Simulation summary

At the HSE06 hybrid DFT level, Ra2AsI (space group R-3m) (-1% uniaxial strain along [11-20]) shows a calculated smallest direct gap of 1.922 eV.
According to HSE06 hybrid DFT, MgZnSe₂ (space group P3m1, No. 156) (external pressure of 3 GPa) has a calculated smallest direct gap of 2.954 eV.
At the HSE06 hybrid DFT level, SrAlGaSe₄ (space group Ama2, No. 40) (with the lattice vectors of BaAlGaSe₄) shows a calculated smallest direct gap of 3.497 eV.
At the r2SCAN meta-GGA level, rubidium hexabromoplatinate(IV) (space group Fm3̄m, No. 225) (with the lattice vectors of Rb₂PtCl₆) shows a calculated smallest direct gap of 1.083 eV.
According to mTASK, CsRbYInO₄ (space group P2/m, No. 10) has a calculated smallest direct gap of 4.582 eV.
At the DD-r²SCANH level, H3BOF4 (space group P-1) (at 1.5 GPa) shows a calculated smallest direct gap of 14.90 eV.
Experimentally, unstrained CdS (P63mc) has a band gap of 2.4 eV (295 K). At the GLLB-SC level, wurtzite cadmium monosulfide (space group P6₃mc, No. 186) (+0.75% [0001]/[11̄00] shear strain) shows a calculated smallest direct gap of 2.388 eV.
According to r²SCAN+D3(BJ), Al₄PAs₃ (space group Pmm2, No. 25) has a calculated smallest direct gap of 1.742 eV.
According to HSE06 hybrid DFT, Al₂NP (space group P3m1, No. 156) has a calculated smallest direct gap of 0.275 eV.
According to HSE06 hybrid DFT, MgCdI₂ (space group P6₃/mmc, No. 194) has a calculated smallest direct gap of 2.175 eV.
In experiments on unstrained BeO (wurtzite, P63mc), the band gap is 10.5 eV (approximate value). At the HSE06 hybrid DFT level, bromellite (beryllium monoxide) ((101̄0) plane strained biaxially by -1%) shows a calculated smallest direct gap of 9.734 eV.
According to rev-vdW-DF2, CaB₂Se₄ (space group Cccm, No. 66) (with the lattice vectors of CaB₂S₄) has a calculated smallest direct gap of 1.150 eV.
According to HSE06 hybrid DFT, BeZnS₂ (space group P4̄m2, No. 115) has a calculated smallest direct gap of 4.218 eV.
According to DD-r²SCANH, NaAl₂S₃I (space group Cm, No. 8) ((001) plane strained biaxially by -1.5%) has a calculated smallest direct gap of 4.635 eV.
In the lab, HInO2 (Pmn21) shows an optical gap of 3.7 eV (at an unstated temperature, by diffuse reflectance, on a powder). At the HSE06 hybrid DFT level, HInO₂ (space group R3m, No. 160) shows a calculated smallest direct gap of 3.929 eV.
At the DFT (PBEsol) level, MgTiTeO₆ (space group P312, No. 149) shows a calculated smallest direct gap of 2.376 eV.
In the lab, Mg2GeO4 (spinel, Fd-3m) shows an optical gap of 5.1 eV (film, spectroscopic ellipsometry). At the HSE06 hybrid DFT level, spinel magnesium orthogermanate (under uniaxial strain of +1.2% in the [001] direction) shows a calculated smallest direct gap of 5.163 eV.
At the DFT-LDA level, Ca4P2O (space group I4/mmm) shows a calculated smallest direct gap of 1.304 eV.
At the PBEsol0 level, CuAgGa₂S₂Se₂ (space group P1, No. 1) shows a calculated smallest direct gap of 2.243 eV.
According to CAM-B3LYP+SOC, Sr₂Ca₂Cd₂P₂BiSb (space group Cm, No. 8) has a calculated smallest direct gap of 3.058 eV.
At the r²SCAN0 level, ZnGa₂STe₂Se (space group P1, No. 1) (+1.6% (100) biaxial strain, out-of-plane dimension fixed) shows a calculated smallest direct gap of 2.659 eV.
According to HSE06+D3(BJ), HfZrPtS₆ (space group P3m1, No. 156) has a calculated smallest direct gap of 1.872 eV.
According to HSE06 hybrid DFT, Cs₂ZnCl₂Br₂ (space group I4/mmm, No. 139) (with the lattice vectors of Cs₂CdCl₂Br₂) has a calculated smallest direct gap of 4.343 eV.
According to HSE06 hybrid DFT, Cs₂PdH₄ (space group P4₂/mnm, No. 136) has a calculated smallest direct gap of 4.199 eV.